According to HSE06+D3(BJ), ordered CdS0.875Se0.125 in P3m1 (uniaxially strained by +4.5% along [1-100]) has a calculated band gap Eg of 1.72 eV.
At the r²SCAN level, germanium antimonide in Pm-3m shows a heat of formation of 0.48 eV atom⁻¹.
According to GGA-PBE, SrIn2SbP in P6_3mc (uniaxially strained by +0.5% along [0001]) has a mean atomic volume of 31.1 Å³/atom.
According to GGA-PBE, B5AlP4As2 in Cm (remark: doubtful: it includes the strain energy of another functional's geometry) has a heat of formation of -0.18 eV atom⁻¹.
Experiment gives CaF2 (Fm-3m) at ambient pressure a smallest direct gap of 12.1 eV (far-UV reflectance). At the B3LYP level, calcium fluoride in P4_2/mnm (under 2.5 GPa pressure) shows a calculated direct band gap of 9.340 eV.
At the GGA-PBE level, CuMn2BiTe4 in Cm (+4.5% (010) biaxial strain, out-of-plane dimension fixed) shows a largest local spin magnetic moment μ_spin of 4.220 Bohr magnetons and a mean in-plane stress σ∥ (positive = tensile) of 3.196 GPa.
According to r²SCAN, AuGaNI in R3m has a density of states N(E) averaged over approximately EF ± 0.2 eV of 0.293 states/eV per atom.
At the r²SCAN level, Li13Sn5 in P-3m1 (uniaxially strained by +0.8% along [1-100]) shows an average lateral strain of -0.109 %.
According to r2SCAN+D3(BJ), HfTiSe2Te2 in P3m1 (-0.5% biaxial strain parallel to (0001)) has an energy difference ΔE with respect to the unstrained lattice of 0.646 meV per atom and a mean in-plane stress σ∥ (positive = tensile) of -0.571 GPa.
According to GGA-PBEsol, CsBiO3 in Pm-3m (-2.4% uniaxial strain along [001], other dimensions held) has a calculated band gap Eg of 0.00 eV.
At the PET-OMAD-S (machine-learned potential) level, Sc2ZnSi in P4/mmm (remark: doubtful: it relaxed to a cell whose proportions differ from the given one's by over 8%) shows a mean atomic volume of 17.4 Å³/atom.
According to GGA-PBEsol, In2NBr in R3m (under 1 GPa pressure) has a mean atomic volume of 22.7 Å³/atom.